Computed values

crystal & symmetry & system & lab value & theory & mean atomic volume [A^3/atom] \\
\hline
trigonal Pb$_2$SiGe$_3$ & #156 & +1% biaxial strain in the (0001) plane & - & PBE & 29.7 \\
rocksalt PbSe & - & +0.8% biaxial strain in the (001) plane & unstrained PbSe (Fm-3m): volume = 28.67 Å³/atom (298 K, diffraction) & PBE & 30.4 \\